With DFT (PBEsol), we obtain for monoclinic Si2COS (space group Cc) (-1.6% strain applied along the [010] axis) a hole mass (harmonic mean over directions) of 1.304 m_e, an energy relative to the unstrained cell of 1.121 meV/atom and a uniaxial stress, positive in tension of -1.298 GPa.
Calculations on TeMoO6 (space group Pmm2) (at 6 GPa) with DFT (PBE) yield a lattice constant a of 3.765 Å, a lattice constant b of 7.522 Å, a lattice constant c of 3.829 Å, a density of 4.893 g/cm³, a mean distance to the nearest neighbour of 1.849 Å and a shortest distance from Te to its first shell of neighbours of 1.883 Å.
With DFT (PBE), we obtain for monoclinic vanadium niobium tantalum oxide VNb2TaO8 (space group P2/m) a volume of 11.7 Å³ per atom.
Calculations on rhombohedral Co-Cu compound CoCu (space group R-3m) with DFT (r2SCAN) (remark: doubtful: it includes the strain energy of another functional's geometry) yield a formation energy of 0.11 eV per atom.
Calculations on monoclinic Ge2Sb2S2Te3 (space group Cm) with DFT (PBE) yield a formation energy of -0.08 eV per atom.
Calculations on monoclinic YAuH2O4 (space group Pm) with DFT (PBE) yield a density of states within about 0.2 eV of the Fermi level of 0.337 states/eV per atom.
Calculations on a sheet of GeBiSbTe4 (+1% biaxial strain in its plane) with WC yield a calculated band gap of 0.25 eV.
With DFT-LDA, we obtain for tetragonal barium strontium zirconium oxide BaSrZr2O6 (space group P4/mmm) ((001)-plane biaxial strain: -1.5%) an energy relative to the unstrained cell of 8.470 meV/atom and a mean in-plane stress, positive in tension of -6.536 GPa.
Calculations on rhombohedral CsGeI3 (space group R3m) with PBEsol+D3 (remark: doubtful: this method may have relaxed the cell to another structure than the given one) yield a shear modulus (Hill average) of 14.49 GPa, a Young's modulus (Hill average) of 36.26 GPa, an elastic constant C11 of 43.97 GPa, an elastic constant C12 of 13.74 GPa and an elastic constant C13 of 16.77 GPa.
Calculations on VO (space group R-3m) (+1% uniaxial strain along [0001]) with DFT (PBE) yield a largest spin moment on one atom of 1.905 μB, an energy relative to the unstrained cell of 0.471 meV/atom and a uniaxial stress, positive in tension of 1.858 GPa.
Calculations on ZnGeO2 (space group P4mm) with rev-vdW-DF2 (remark: doubtful: the cell is unstable against strain in DFT) yield an elastic constant C11 of 70.10 GPa, an elastic constant C12 of 92.17 GPa, an elastic constant C13 of 11.11 GPa, an elastic constant C33 of 17.21 GPa and an elastic constant C44 of -8.62 GPa.
Calculations on AuAg12In3 (space group Pmmm) with DFT (PBEsol) yield a density of states within about 0.4 eV of the Fermi level of 0.291 states/eV per atom.
With DFT (PBEsol), we obtain for cubic GeC7 (space group P-43m) ((001)-plane biaxial strain: -0.5%) an electron effective mass of 0.43 electron masses.
With optB88-vdW, we obtain for hexagonal tungsten molybdenum zirconium sulfide W2MoZrS8 (space group P-6m2) a calculated band gap of 0.00 eV.
Calculations on cubic Ru-Fe-Bi compound Ru2FeBi (space group Fm-3m) with DFT (r2SCAN) yield a lowest optical phonon at the zone centre (negative if imaginary) of 172.7 cm⁻¹.
With DFT (r2SCAN), we obtain for NaCl-type MgTe a bulk modulus of 51 GPa.
Calculations on Na2SrSiS4 (space group I-42m) with DFT (r2SCAN) yield a volume of 23.4 Å³ per atom.
Calculations on WMo3 (space group Cmmm) (-4.5% uniaxial strain along [010]) with DFT (r2SCAN) yield a density of states within about 0.2 eV of the Fermi level of 0.565 states/eV per atom, a mean Fermi velocity of 7.583 10⁵ m/s and a uniaxial stress, positive in tension of -14.35 GPa.
Calculations on rhombohedral ScTiCN (space group R3m) with PET-MAD-S 1.6 (machine-learned potential) yield a volume of 10.8 Å³ per atom.
Experimentally, MgGeO3 (Pbca) has a static permittivity of 6.8 (polycrystal, microwave dielectric measurement). With DFT-LDA, we obtain for ilmenite-type MgGeO3 a static dielectric constant of 10.1.
Calculations on tetragonal SrSbP (space group P4/nmm) ((001)-plane biaxial strain: +2.4%) with DFT-LDA yield a volume of 28.4 Å³ per atom.
Calculations on monoclinic ordered Sn0.375Si0.625 (space group C2/c) with DFT (PBE) yield a hole mass (harmonic mean over directions) of 0.156 m_e.
Calculations on trigonal rubidium gold selenide RbAu3Se2 (space group P-3m1) with DFT (PBEsol) yield a static dielectric constant of 11.0.
With DFT (PBE), we obtain for RbAg3O2 (space group P-3m1) a volume of 26.0 Å³ per atom.